DFT results

- magnesium tungsten oxide (space group I4₁/a): r²SCAN, of the electrons alone, at long wavelengths refractive index n 1.998, optical anisotropy Δn 0.009; vs experimental value: MgWO4 (P2/c): refractive index 2.167 (at 1064 nm, greatest principal value, prisms)
- Pr₄O₄Se₃ (space group Amm2): r²SCAN, of the electrons alone, at long wavelengths refractive index n 2.677, optical anisotropy Δn 1.116
- CaMgF4 (space group Cmc21): r²SCAN, of the electrons alone, at long wavelengths refractive index n 1.440, optical anisotropy Δn 0.025
- MoNa₃O₄Cl (space group P4/nmm): r²SCAN, of the electrons alone, at long wavelengths refractive index n 1.607, optical anisotropy Δn 0.003